DFT results

r2SCAN+rVV10 predicts that Pb3S2Se (space group Cmcm) has a mean electron effective mass of 0.16 electron masses.
HSE06 hybrid DFT gives Ag2Pb2S3 (space group C2/m) a volume of 25.6 Å³ per atom.
PET-MAD-S 1.6 (machine-learned potential) gives beryllium monoxide (space group P4_2/mnm) a volume of 7.1 Å³ per atom. Measurements on it find a volume of 6.97 Å³/atom (diffraction).
SevenNet-0 (machine-learned potential) predicts that VMn3 (space group Pm-3m) has a bulk modulus of 261 GPa.